DFT results

Sr2MgSe3 (Immm), on the lattice of Ca2MgSe3 / revM06 / calculated band gap: 4.3 eV
BaSrMo₂O₈ (Pm), under biaxial strain of +0.8% in the (100) plane / GGA-PBEsol / calculated band gap: 3.8 eV; vs observed: BaSrMo2O8 (alloy, I41/a): band gap = 4.71 eV (nanostructure, UV-visible absorption)
Ba2SrCaS4 (P2/m) / HSE / calculated band gap: 3.1 eV
SrO₂ (Cmcm), under biaxial strain of +1% in the (001) plane / DD-RSH-CAM / calculated band gap: 7.2 eV